PBEsol gives In2Ag3 (P-3m1) a cell volume per atom of 20 A^3/atom.

PBEsol gives Ti3Te4 (C2/m) (pressure: 1.5 GPa) a cell volume per atom of 22 A^3/atom.

SevenNet-0 (machine-learned potential) gives V2CaO6 (C2/m) (biaxial ε∥ = +1.2%, (001) plane) (remark: doubtful: it relaxed to a cell whose proportions differ from the given one's by over 8%) a cell volume per atom of 16 A^3/atom.

r2SCAN predicts that IrCaO3 (P6322) (biaxial ε∥ = +1%, (0001) plane) has a cell volume per atom of 14 A^3/atom. Measurements on unstrained IrCaO3 (Cmcm) find a volume of 11.30 Å³/atom (100 K, diffraction).